PET-OMat-S (machine-learned potential) predicts that ordered Sn₀.₂₅Ge₀.₇₅ (C2/m, no. 12) has a volume of 27.0 A^3/atom.
DFT (PBE) predicts that yttrium niobate (P2/c, no. 13) has a volume of 12.5 A^3/atom. When YNbO4 (C2/c) is measured, the volume is 12.36 Å³/atom (diffraction).